YV2O6 in C2/m, #12; GGA-PBEsol; atomic volume: 14.1 Å3/atom
MgSnBi2 in P4/mmm, #123; DFT-LDA; electronic DOS in a window of about ±0.2 eV centered on the Fermi energy: 0.511 states/eV per atom; Fermi-surface average of vF: 9.291 10⁵ m/s
Nb3Cu in Pm-3n, #223, at the lattice parameters of Nb3Au; r²SCAN; mean NN distance: 2.686 Å; mean distance between the copper site and the 12 closest atoms: 2.917 Å
ScRh2CuB in P4/mmm; r²SCAN; atomic volume: 13.5 Å3/atom
Pt2Sn3 in P2_1/m, #11, (010) in-plane biaxial strain of -1.5%; CHGNet 0.3.0 (machine-learned potential); atomic volume: 23.2 Å3/atom; vs measured: unstrained Pt2Sn3 (P63/mmc): volume = 21.08 Å³/atom (diffraction)
KRuO3 in R-3, #148; OFR2 (remark: doubtful: the average over energy may be far from the value at the Fermi level itself, and can even change the other way); electronic DOS in a window of about ±0.2 eV centered on the Fermi energy: 0.493 states/eV per atom
SrAuBi in P6_3/mmc, #194; GGA-PBEsol; bulk modulus B0: 48 GPa
In2SSe2 in P-3m1, #164; rev-vdW-DF2 (remark: doubtful: the gap is so narrow that the bands may be crossed or inverted); computed minimum direct band gap: 0.619 eV
CsLaTa2O6 in Fm-3m, #225; AM05; electronic DOS in a window of about ±0.2 eV centered on the Fermi energy: 0.301 states/eV per atom
Ti2MoC2 in P-6m2; PET-OMAD-S (machine-learned potential); atomic volume: 11.9 Å3/atom
ordered ZrS1.5Se0.5 in Fmm2, #42, under 16 GPa; HSE06+D3(BJ); computed band gap Eg: 0.00 eV
LuScGe2O7 in C2, #5; HSE; effective mass of electrons: 0.44 mₑ
CoIr4Zn in P4/mmm, #123; PBEsol+DMFT; computed band gap Eg: 0.00 eV
HfTiSnS6 in R-3, #148, ε_[11-20] = +2.25%, uniaxial; rev-vdW-DF2; strain-induced change in total energy: 3.263 meV per atom; uniaxial stress σ (positive in tension): 2.218 GPa
MnPt2Sb in I4/mmm; DFT-LDA; heat of formation: -0.08 eV atom⁻¹
IrTl2SbO8 in Cmmm, #65; AM05; electronic DOS in a window of about ±0.4 eV centered on the Fermi energy: 0.283 states/eV per atom; DOS spin polarization near EF: 24.65 %; maximum atom-resolved spin moment: 0.483 Bohr magnetons
GeAs2Te4 in R-3m, #166, (0001) in-plane biaxial strain of +0.5%; rev-vdW-DF2; strain-induced change in total energy: 0.346 meV per atom; half-trace of the in-plane stress tensor (compression negative): 0.408 GPa
Cd6SnO8 in Fm-3m, #225, under 2 GPa; HSE; computed minimum direct band gap: 1.456 eV
Fe2Ni5Zn in I4/mmm, #139; optPBE-vdW (remark: doubtful: it includes the strain energy of another functional's geometry); heat of formation: -0.07 eV atom⁻¹
Ba2Ag2TiSe4S in Cm, #8; PET-OMAD-S (machine-learned potential) (remark: without LO-TO splitting); highest Γ-point phonon frequency: 243 cm^-1
tetragonal SrSnO3 in I4/mcm; HSE; computed band gap Eg: 3.53 eV; vs measured: SrSnO3 (Pnma): band gap = 4.1 eV
Ta3Zr3VBi2 in P-62m; HSE12; electronic DOS in a window of about ±0.2 eV centered on the Fermi energy: 0.506 states/eV per atom
Zr3GeO8 in I-42m, at 4.5 GPa; GGA-PBEsol; directional harmonic mean hole mass ⟨1/mh*⟩⁻¹: 1.842 mₑ
FeIrNiGa in F-43m, #216; SevenNet-0 (machine-learned potential); lowest optical phonon frequency at Γ (imaginary shown as negative): 129.6 cm^-1